hexagonal SbTaBi2I2 (space group P-6m2) by PBE+D3(BJ) => computed Eg 0.00 eV
alpha-magnesium chloride, biaxially strained by +2.4% in the (0001) plane, cell otherwise fixed by PBE+D2 => lowest optical-branch frequency at the BZ center (negative for an imaginary mode) 145.7 1/cm
cubic Ba2ZrPbO6 (space group Fm-3m) by r2SCAN => average electron effective mass 0.37 m0
TiW2Se6 (space group R-3) by LDA => volume 19.4 Å³ per atom
γ-TiCu (space group P4/nmm) by r2SCAN => average DOS within approximately ±0.2 eV of the Fermi level 0.578 states/eV per atom, mean carrier speed at the Fermi energy 3.746 10⁵ m/s
NiRu2 (space group I4/mmm) by MACE-MPA-0 (machine-learned potential) => volume 13.1 Å³ per atom
chalcopyrite CuGaSe2 (space group I-42d), +0.8% biaxial strain in the (001) plane by PBEsol => lowest optical-branch frequency at the BZ center (negative for an imaginary mode) 62.92 1/cm
Cs4Au6S5 (space group P31m), +4.5% biaxial strain in the (0001) plane by PBEsol+D3(BJ) (remark: doubtful: it relaxed to a cell whose proportions differ from the given one's by over 8%) => computed Eg 2.04 eV
orthorhombic Cu5AuSn2 (space group Amm2), +1% (010) biaxial strain by PBEsol => computed Eg 0.00 eV
γ-TaNO by PET-OMAD-S (machine-learned potential) => volume 13.4 Å³ per atom [expt.: volume 13.51 Å³/atom (diffraction)]
CsK3Se6 (space group Cm) by PBEsol => computed min. direct gap 0.939 eV
SnSi4Ge5 (space group I-4), +0.8% uniaxial strain along [001] by LDA => average electron effective mass 0.25 m0
orthorhombic Hf4C3N (space group Cmmm), ε_[100] = -1.5%, uniaxial by PET-OMAD-S (machine-learned potential) => volume 11.9 Å³ per atom
orthorhombic BaPbZr2O6 (space group Pmm2), biaxially strained by +3% in the (001) plane, cell otherwise fixed by HSE06@PBE => computed Eg 4.59 eV
orthorhombic VW2NbS8 (space group Pmm2), +1.5% (010) biaxial strain by PBE+D3(BJ) (remark: doubtful) => average DOS within approximately ±0.4 eV of the Fermi level 0.436 states/eV per atom, near-EF spin polarization -3.88 %, highest spin magnetic moment among all atomic sites 0.215 Bohr magnetons
SMoO6 (space group P4212) by LDA => volume 12.4 Å³ per atom [expt.: SMoO6 (C2/c): volume 14.08 Å³/atom (153 K, diffraction)]
cubic InGa3Sb4 (space group P-43m) by PBE => volume 31.6 Å³ per atom
monoclinic Bi4GaAlSb6 (space group Pm) by r2SCAN => mean distance d_avg of the 4 nearest atoms from the Bi site 3.084 Å
hexagonal Hf3CN2 (space group P6322), +1.6% (0001) biaxial strain by r2SCAN => average DOS within approximately ±0.4 eV of the Fermi level 0.258 states/eV per atom, ΔE vs. the undeformed cell 12.03 meV/atom, average in-plane stress (σxx + σyy)/2 (tensile > 0) 10.15 GPa
orthorhombic HfSi2O6 (space group C222) by PBE => average electron effective mass 0.58 m0
cubic MnCo (space group Pm-3m) by r2SCAN => average DOS within approximately ±0.2 eV of the Fermi level 0.752 states/eV per atom, mean carrier speed at the Fermi energy 3.605 10⁵ m/s, near-EF spin polarization 83.95 %, highest spin magnetic moment among all atomic sites 3.026 Bohr magnetons
orthorhombic titanium orthosilicate (space group Cmmm) by PBEsol+U => mh* (harmonic average over directions) 1.687 m0, Hill shear modulus 149.7 GPa, E_Hill 376.1 GPa
rhombohedral Mg2TiGeO6 (space group R3), ε_[0001] = -1.6%, uniaxial by PBEsol => volume 9.9 Å³ per atom
trigonal WMo3N4 (space group P-3m1), ε = -2.25% along [0001], all other strain components zero by PBE => average DOS within approximately ±0.2 eV of the Fermi level 0.365 states/eV per atom